Task: estimate the optB86b-vdW result for cesium manganese tribromide in P6_3/mmc.
Answer: calculated band gap 2.00 eV

Q: What does HSE06 with spin-orbit coupling give for Pb2VO8Se2Cl in P2_1 (r2SCAN-optimized structure)?
A: The calculated band gap is 2.49 eV.
Measurements on Pb2VO8Se2Cl (monoclinic) find a band gap of 2.41 eV.

Task: estimate the HSEsol result for lithium yttrium fluoride in I4_1/a.
Answer: calculated band gap 10.32 eV
In experiments on it, the band gap is 10.0 eV (scheelite).

Q: What does r²SCAN0 give for spinel cadmium dichromium tetraoxide in Fd-3m?
A: The calculated band gap is 5.23 eV.

Task: estimate the r²SCANh result for perovskite europium manganite.
Answer: calculated band gap 0.00 eV

Q: What does RPBE give for magnesium gallium sulfide in C2/c?
A: The calculated band gap is 1.97 eV.

Task: estimate the OFR2 result for TaTl3S4 in I-43m.
Answer: calculated band gap 2.57 eV
In experiments on it, the band gap is 2.7 eV (optical absorption edge).

Task: estimate the HISS result for GdNO5H2 in P2_1 (after r2SCAN+rVV10 structural relaxation).
Answer: calculated band gap 6.41 eV

Q: What does HSE06 give for W2BiEuO9 in Pnma?
A: The calculated band gap is 2.76 eV.

Task: estimate the revTPSS result for Ag2KPS4 in I-42m.
Answer: calculated band gap 1.23 eV
As measured, it has a band gap of 2.92 eV (powder, optical absorption edge).

Task: estimate the PBE+U result for AlVTe2O8 in P21/c.
Answer: calculated band gap 2.85 eV
When AlVTe2O8 (P21/c) is measured, the band gap is 2.9 eV (UV-vis diffuse reflectance).

Q: What does DD-r²SCANH with spin-orbit coupling give for Li2MoO6Te in P2_1/c (r2SCAN-optimized structure)?
A: The calculated band gap is 5.22 eV.